Q: What does MACE-MPA-0 (machine-learned potential) give for HfZrPt<sub>2</sub>Pd<sub>4</sub> (space group P4/mmm) (biaxially strained by -1.6% in the (110) plane)?
A: The energy relative to the unstrained cell is 9.011 meV/atom and the mean in-plane stress, positive in tension is -5.676 GPa.

Task: estimate the PBEsol result for La2Ir5PtCd (space group Cm) (at 10 GPa).
Answer: calculated band gap 0.00 eV

Task: estimate the PBEsol result for KCN (space group Cc) (at 0.5 GPa).
Answer: median energy of the optical transitions 9.705 eV

Task: estimate the PBEsol result for NbW<sub>4</sub>Mo<sub>5</sub> (space group P4/mmm) (uniaxial strain ∥ [001]: -2%).
Answer: volume 15.5 Å³/atom

Task: estimate the SG4 result for ZnIn2SnAs4 (space group I-42m).
Answer: bulk modulus 59 GPa

Q: What does r2SCAN give for GaBAs2 (space group R3m)?
A: The density is 5.278 g/cm³, the mean distance to the nearest neighbour is 2.194 Å, the lattice constant a is 3.698 Å, the lattice constant c is 36.73 Å and the mean distance from the Ga site to its 4 nearest neighbours is 2.367 Å.

Q: What does PBEsol give for Lu<sub>2</sub>ScNbO<sub>7</sub> (space group Cmcm)?
A: The formation energy is -3.29 eV/atom.

Task: estimate the PET-OMAD-S (machine-learned potential) result for La<sub>3</sub>Rh<sub>4</sub>Si<sub>4</sub> (space group Immm).
Answer: formation energy -1.04 eV/atom

Q: What does SevenNet-l3i5 (machine-learned potential) give for Ca<sub>2</sub>OF<sub>2</sub> (space group P-3m1)?
A: The formation energy is -3.51 eV/atom.

Task: estimate the SCAN result for B5PBi2Sb2 (space group I-4m2).
Answer: density of states within about 0.2 eV of the Fermi level 0.027 states/eV per atom

In experiments on unstrained Zr5Te4 (I4/m), a = 10.766, c = 3.842 Å (293 K, diffraction).
Q: What does r2SCAN give for Zr<sub>5</sub>Te<sub>4</sub> (space group I4/m) (biaxially strained by +1.6% in the (001) plane)?
A: The lattice constant a is 11.03 Å, the lattice constant c is 3.831 Å, the density is 6.882 g/cm³, the mean distance to the nearest neighbour is 2.957 Å, the shortest distance from Te to its first shell of neighbours is 2.937 Å and the longest distance from Te to its first shell of neighbours is 3.123 Å.

Task: estimate the HSE06 result for InSiO3 (space group P-31m) (-1% uniaxial strain along [1-100]).
Answer: calculated band gap 3.36 eV